{"compound": "CdZn4O5", "space_group": "I-4m2", "method": "r2SCAN", "r2SCAN-BTE κl ∥ a at 300 K [W/(m K)]": 18.98, "b-axis lattice thermal conductivity at 300 K from the Boltzmann transport equation with r2SCAN [W/(m K)]": 18.98, "c-axis phonon thermal conductivity κph at T = 300 K (Boltzmann transport equation, r²SCAN meta-GGA) [W/(m K)]": 8.51, "Λ50 at 300 K (phonon BTE, r2SCAN) [nm]": 35.8, "κL (avg., isotopically pure, 300 K, r2SCAN-BTE) [W/(m K)]": 16.57, "four-phonon (4ph) share of scattering among the phonons responsible for heat transport at 300 K from the Peierls–Boltzmann equation in r2SCAN [%]": 14.7}
{"compound": "hexagonal KZnSb", "space_group": "No. 194", "method": "r2SCAN", "r2SCAN-BTE κl ∥ a at 300 K [W/(m K)]": 3.87, "b-axis lattice thermal conductivity at 300 K from the Boltzmann transport equation with r2SCAN [W/(m K)]": 3.87, "c-axis phonon thermal conductivity κph at T = 300 K (Boltzmann transport equation, r²SCAN meta-GGA) [W/(m K)]": 0.93, "Λ50 at 300 K (phonon BTE, r2SCAN) [nm]": 22.7, "κL (avg., isotopically pure, 300 K, r2SCAN-BTE) [W/(m K)]": 2.93, "four-phonon (4ph) share of scattering among the phonons responsible for heat transport at 300 K from the Peierls–Boltzmann equation in r2SCAN [%]": 17.0}
{"compound": "GePN3", "space_group": "P21", "method": "r2SCAN", "r2SCAN-BTE κl ∥ a at 300 K [W/(m K)]": 54.65, "b-axis lattice thermal conductivity at 300 K from the Boltzmann transport equation with r2SCAN [W/(m K)]": 64.45, "c-axis phonon thermal conductivity κph at T = 300 K (Boltzmann transport equation, r²SCAN meta-GGA) [W/(m K)]": 51.98, "Λ50 at 300 K (phonon BTE, r2SCAN) [nm]": 374.1, "κL (avg., isotopically pure, 300 K, r2SCAN-BTE) [W/(m K)]": 59.45, "four-phonon (4ph) share of scattering among the phonons responsible for heat transport at 300 K from the Peierls–Boltzmann equation in r2SCAN [%]": 3.0}
{"compound": "orthorhombic Pb2MgO5", "space_group": "No. 63", "method": "r2SCAN", "r2SCAN-BTE κl ∥ a at 300 K [W/(m K)]": 5.58, "b-axis lattice thermal conductivity at 300 K from the Boltzmann transport equation with r2SCAN [W/(m K)]": 4.31, "c-axis phonon thermal conductivity κph at T = 300 K (Boltzmann transport equation, r²SCAN meta-GGA) [W/(m K)]": 6.07, "Λ50 at 300 K (phonon BTE, r2SCAN) [nm]": 57.6, "κL (avg., isotopically pure, 300 K, r2SCAN-BTE) [W/(m K)]": 5.33, "four-phonon (4ph) share of scattering among the phonons responsible for heat transport at 300 K from the Peierls–Boltzmann equation in r2SCAN [%]": 14.1}
{"compound": "monoclinic Dy2MgTiO6", "space_group": "No. 14", "method": "r2SCAN", "r2SCAN-BTE κl ∥ a at 300 K [W/(m K)]": 5.42, "b-axis lattice thermal conductivity at 300 K from the Boltzmann transport equation with r2SCAN [W/(m K)]": 5.04, "c-axis phonon thermal conductivity κph at T = 300 K (Boltzmann transport equation, r²SCAN meta-GGA) [W/(m K)]": 5.22, "Λ50 at 300 K (phonon BTE, r2SCAN) [nm]": 68.0, "κL (avg., isotopically pure, 300 K, r2SCAN-BTE) [W/(m K)]": 5.18, "four-phonon (4ph) share of scattering among the phonons responsible for heat transport at 300 K from the Peierls–Boltzmann equation in r2SCAN [%]": 8.4}
{"compound": "tetragonal CuGa3As2Se2", "space_group": "No. 115", "method": "r²SCAN+rVV10", "r2SCAN-BTE κl ∥ a at 300 K [W/(m K)]": 13.01, "b-axis lattice thermal conductivity at 300 K from the Boltzmann transport equation with r2SCAN [W/(m K)]": 13.01, "c-axis phonon thermal conductivity κph at T = 300 K (Boltzmann transport equation, r²SCAN meta-GGA) [W/(m K)]": 8.46, "Λ50 at 300 K (phonon BTE, r2SCAN) [nm]": 141.6, "κL (avg., isotopically pure, 300 K, r2SCAN-BTE) [W/(m K)]": 11.66, "four-phonon (4ph) share of scattering among the phonons responsible for heat transport at 300 K from the Peierls–Boltzmann equation in r2SCAN [%]": 11.7}
{"compound": "paraguanajuatite (Bi2Se3)", "method": "r²SCAN+D4", "r2SCAN-BTE κl ∥ a at 300 K [W/(m K)]": 2.61, "b-axis lattice thermal conductivity at 300 K from the Boltzmann transport equation with r2SCAN [W/(m K)]": 2.61, "c-axis phonon thermal conductivity κph at T = 300 K (Boltzmann transport equation, r²SCAN meta-GGA) [W/(m K)]": 0.71, "four-phonon (4ph) share of scattering among the phonons responsible for heat transport at 300 K from the Peierls–Boltzmann equation in r2SCAN [%]": 6.0, "Λ50 at 300 K (phonon BTE, r2SCAN) [nm]": 35.9, "κL (avg., isotopically pure, 300 K, r2SCAN-BTE) [W/(m K)]": 1.99, "measured": "thermal conductivity 1.63 W/(m K) (roughly, in the basal plane, the lattice's part, at room temperature, on a bulk sample), thermal conductivity 2.4 W/(m K) (tetradymite, 300 K)"}
{"compound": "rhombohedral K4CdAs2", "space_group": "No. 166", "method": "r2SCAN", "r2SCAN-BTE κl ∥ a at 300 K [W/(m K)]": 1.15, "b-axis lattice thermal conductivity at 300 K from the Boltzmann transport equation with r2SCAN [W/(m K)]": 1.15, "c-axis phonon thermal conductivity κph at T = 300 K (Boltzmann transport equation, r²SCAN meta-GGA) [W/(m K)]": 1.00, "Λ50 at 300 K (phonon BTE, r2SCAN) [nm]": 16.6, "κL (avg., isotopically pure, 300 K, r2SCAN-BTE) [W/(m K)]": 1.10, "four-phonon (4ph) share of scattering among the phonons responsible for heat transport at 300 K from the Peierls–Boltzmann equation in r2SCAN [%]": 9.9}
{"compound": "scheelite-type SrZnF4", "method": "r2SCAN", "r2SCAN-BTE κl ∥ a at 300 K [W/(m K)]": 1.96, "b-axis lattice thermal conductivity at 300 K from the Boltzmann transport equation with r2SCAN [W/(m K)]": 1.96, "c-axis phonon thermal conductivity κph at T = 300 K (Boltzmann transport equation, r²SCAN meta-GGA) [W/(m K)]": 1.72, "Λ50 at 300 K (phonon BTE, r2SCAN) [nm]": 6.2, "κL (avg., isotopically pure, 300 K, r2SCAN-BTE) [W/(m K)]": 1.88, "four-phonon (4ph) share of scattering among the phonons responsible for heat transport at 300 K from the Peierls–Boltzmann equation in r2SCAN [%]": 17.7}
{"compound": "CaYO(BO3)", "space_group": "Pnma", "method": "r2SCAN", "r2SCAN-BTE κl ∥ a at 300 K [W/(m K)]": 3.86, "b-axis lattice thermal conductivity at 300 K from the Boltzmann transport equation with r2SCAN [W/(m K)]": 7.40, "c-axis phonon thermal conductivity κph at T = 300 K (Boltzmann transport equation, r²SCAN meta-GGA) [W/(m K)]": 4.24, "Λ50 at 300 K (phonon BTE, r2SCAN) [nm]": 19.9, "κL (avg., isotopically pure, 300 K, r2SCAN-BTE) [W/(m K)]": 5.28, "four-phonon (4ph) share of scattering among the phonons responsible for heat transport at 300 K from the Peierls–Boltzmann equation in r2SCAN [%]": 11.2}
{"compound": "hexagonal NaBeSb", "space_group": "No. 194", "method": "r²SCAN+rVV10", "r2SCAN-BTE κl ∥ a at 300 K [W/(m K)]": 10.60, "b-axis lattice thermal conductivity at 300 K from the Boltzmann transport equation with r2SCAN [W/(m K)]": 10.60, "c-axis phonon thermal conductivity κph at T = 300 K (Boltzmann transport equation, r²SCAN meta-GGA) [W/(m K)]": 1.69, "Λ50 at 300 K (phonon BTE, r2SCAN) [nm]": 36.2, "κL (avg., isotopically pure, 300 K, r2SCAN-BTE) [W/(m K)]": 7.70, "four-phonon (4ph) share of scattering among the phonons responsible for heat transport at 300 K from the Peierls–Boltzmann equation in r2SCAN [%]": 24.0}
{"compound": "tetragonal CsNa2AsO4", "space_group": "No. 121", "method": "r2SCAN", "r2SCAN-BTE κl ∥ a at 300 K [W/(m K)]": 1.64, "b-axis lattice thermal conductivity at 300 K from the Boltzmann transport equation with r2SCAN [W/(m K)]": 1.64, "c-axis phonon thermal conductivity κph at T = 300 K (Boltzmann transport equation, r²SCAN meta-GGA) [W/(m K)]": 1.32, "Λ50 at 300 K (phonon BTE, r2SCAN) [nm]": 8.2, "κL (avg., isotopically pure, 300 K, r2SCAN-BTE) [W/(m K)]": 1.53, "four-phonon (4ph) share of scattering among the phonons responsible for heat transport at 300 K from the Peierls–Boltzmann equation in r2SCAN [%]": 14.5}